{"compound": "Sc2GeSe", "space_group": "R-3m", "method": "OFR2", "volume [Å^3/atom]": 20.4}
{"compound": "rocksalt BaTe", "method": "PBEsol", "cell length a [angstrom]": 6.954, "density ρ [g/cm^3]": 5.234, "average distance from each atom to its closest neighbor [angstrom]": 3.477, "shortest bond length from Ba to its first coordination sphere [angstrom]": 3.477, "maximum first-shell bond length around barium [angstrom]": 3.477, "experiment": "a = 6.99 Å (powder, X-ray diffraction), density 5.13 g/cm³ (298 K)"}